Q: What does r2SCAN+rVV10 give for HfF₄ (I4/mmm, no. 139)?
A: The V/N is 12.9 A^3/atom.
In experiments on HfF4 (C2/c), the volume is 11.89 Å³/atom (diffraction).